- calcium indium oxide in Pnma, no. 62: a calculation of effective masses (r2SCAN on HSE06's structure, without spin-orbit coupling) minimum directional electron effective mass 0.27 m0, heaviest principal electron mass 0.31 m0, electron effective mass for density of states calculations 0.28 m0, splitting between the lowest and next conduction bands at the conduction band minimum 1.98 eV, minimum interband spacing to the next-higher band over near-edge electron states 1.61 eV, magnitude of the exchange splitting of the conduction band edge 0.00 eV
- CuInSiS4 in I-4: HSE06 hybrid DFT magnetic moment per atom 0.0 μB per atom
- rhombohedral BiBa₂SbO₆ (112̄0) surface: r2SCAN meta-GGA anion-site hydrogen adsorption energy ΔE_ads -0.54 eV
- magnesium pyrovanadate in C2/c, no. 15: r2SCAN+rVV10 calculated density 3.05 g/cc, formation energy with respect to competing phases 22 meV atom⁻¹, E_coh per atom 5.83 eV/atom [experiment: Mg2V2O7 (triclinic, P-1): density 3.1 g/cm³]
- Mn₃Zn₂O₈ (110) surface in P4₃32, no. 212, slab: large: RPBE ΔE_H (RPBE) -0.69 eV
- AgMn₆P₇O₂₄ in P2₁/m, no. 11: r2SCAN+U (remark: the magnetic order is undecided) magnetic moment per atom 0.1 μB per atom
- Ir₃Rb₂O₈ in R3̄m, no. 166: r2SCAN meta-GGA enthalpy of formation -1.1 eV/atom
- Ir3Zn8 in C2/m: r2SCAN meta-GGA enthalpy of formation -0.2 eV/atom
- rubidium niobate in P1̄, no. 2: r2SCAN meta-GGA bulk elastic modulus 45 GPa
- BeHg₃S₄ in I4̄2m, no. 121: the study of doping limits (r2SCAN+rVV10, against HSE06's band edges) n-type doping limit below the conduction band minimum -0.25 eV, p-type Fermi level limit above Ev 0.15 eV
- PtLaSi₂ (101) surface in Cmcm, no. 63: r2SCAN meta-GGA workfunction 3.9 eV
- CaGaO(BO3) in Ccc2: r2SCAN meta-GGA V/N 13 Å3/atom [experiment: volume 13.38 Å³/atom (diffraction)]
- Ta₂₂Cu₃S₃₆ in Cm, no. 8, neutral Cu vacancy (V_Cu), Cu-rich: r2SCAN meta-GGA E_form -0.3 eV
- OsMn₃Zr₂ in P6₃/mmc, no. 194: r2SCAN meta-GGA V/N 16 Å3/atom
- MgMn2O(PO4)2 in Pnma: r2SCAN+U enthalpy of formation -2.4 eV/atom
- ZrOSe in P213: r2SCAN meta-GGA enthalpy of formation -2.6 eV/atom